First-principles data

| Formula | Space group | Case | Method | Result | experimental value |
|---|---|---|---|---|---|
| AlBN2 | P-4m2 | under -1.2% of biaxial strain in the (001) plane | HSE06@PBE | calculated largest energy gap near the Fermi level 4.574 eV; calculated energy separation between the highest filled and lowest empty states 4.574 eV | - |
| ilmenite-type ZnTiO<sub>3</sub> | - | neutral Zn-site vacancy (VZn), 40-site supercell | HSEsol | calculated largest energy gap near the Fermi level 4.136 eV; calculated energy separation between the highest filled and lowest empty states 0.000 eV; total spin moment per cell 2 μB; highest spin moment of any atom 0.261 μB | undoped ZnTiO3 (R-3): band gap = 3.06 eV |
| GaP | R-3m, rhombohedral | In-on-Ga substitution (InGa), 1 out of 26 | r2SCAN meta-GGA | calculated largest energy gap near the Fermi level 1.012 eV; calculated energy separation between the highest filled and lowest empty states 1.012 eV | undoped GaP (phase not stated): band gap = 2.26 eV (indirect, approximate) |
| Rb<sub>2</sub>SBr<sub>3</sub>I<sub>3</sub> | R3m, rhombohedral | - | DFT (PBE) | calculated largest energy gap near the Fermi level 0.669 eV; calculated energy separation between the highest filled and lowest empty states 0.669 eV | - |
| YScSi2O7 | C2 | Bi substituting for Si, 1 in 6 | DFT (PBEsol) | calculated largest energy gap near the Fermi level 2.788 eV; calculated energy separation between the highest filled and lowest empty states 0.443 eV | - |
| Ga5AlAs6 | R3 | - | HSE06@PBE | calculated largest energy gap near the Fermi level 1.156 eV; calculated energy separation between the highest filled and lowest empty states 1.156 eV | - |
| Li<sub>4</sub>PbSe<sub>2</sub>I<sub>2</sub> | P4/mmm, tetragonal | S-on-I substitution (SI) (8-fold site), 1 out of 8 | DFT (PBE) | calculated largest energy gap near the Fermi level 0.811 eV; calculated energy separation between the highest filled and lowest empty states 0.000 eV | - |
| ZrO<sub>2</sub> | Pca2<sub>1</sub>, orthorhombic | - | DFT (PBE) | calculated largest energy gap near the Fermi level 3.907 eV; calculated energy separation between the highest filled and lowest empty states 3.907 eV | ZrO2 (phase not stated): band gap = 5.8 eV |
| MgZnSe<sub>2</sub> | P3m1, trigonal | neutral Zn self-interstitial (Zn<sub>i</sub>), 36-site supercell | HSE06@PBE | calculated largest energy gap near the Fermi level 0.842 eV | - |
| InGa3As2P2 | Pm | - | DFT (PBE) | calculated largest energy gap near the Fermi level 0.498 eV; calculated energy separation between the highest filled and lowest empty states 0.498 eV | - |
| W2Mo2Se7Te | Cm | - | DFT-LDA | calculated largest energy gap near the Fermi level 0.882 eV; calculated energy separation between the highest filled and lowest empty states 0.882 eV | - |
| YScSiO<sub>5</sub> | C2, monoclinic | neutral O-site vacancy (VO) (site 9 of 10), 32-site supercell | HSE06+D3(BJ)-ATM | calculated largest energy gap near the Fermi level 3.904 eV; calculated energy separation between the highest filled and lowest empty states 3.904 eV | - |
| Hf<sub>3</sub>TiO<sub>8</sub> | I-42m, tetragonal | - | TPSS | calculated largest energy gap near the Fermi level 3.517 eV; calculated energy separation between the highest filled and lowest empty states 3.517 eV | - |
| Ga<sub>4</sub>SeS<sub>3</sub> | P3m1, trigonal | neutral S-site vacancy (VS) (site 2 of 3), biaxially strained by -2.4% in the (0001) plane, cell of 32 atoms | HSE06@PBE | calculated largest energy gap near the Fermi level 1.060 eV; calculated energy separation between the highest filled and lowest empty states 1.060 eV | - |
| alpha-LiIO<sub>3</sub> | - | neutral interstitial F (F<sub>i</sub>), 30-site supercell | BLYP | calculated largest energy gap near the Fermi level 3.376 eV; calculated energy separation between the highest filled and lowest empty states 0.000 eV | undoped LiIO3 (P63): band gap = 4.0 eV (room-temperature experimental gap) |
| sulvanite-type Cu3TaS4 | P-43m | neutral H interstitial, 32-atom cell | DFT (PBEsol) | calculated largest energy gap near the Fermi level 1.348 eV; calculated energy separation between the highest filled and lowest empty states 0.226 eV | undoped Cu3TaS4 (P-43m): band gap = 2.75 eV (powder, optical measurement) |